First-principles data

formula & space group & experiment & method & remark & magnetic moment [μB/atom] \\
\hline
Fe3GeTe2 & P63/mmc & saturation moment per atom 0.7391 μB (2 K, vibrating-sample magnetometry) & r²SCAN & the magnetic order is undecided & 1.18 \\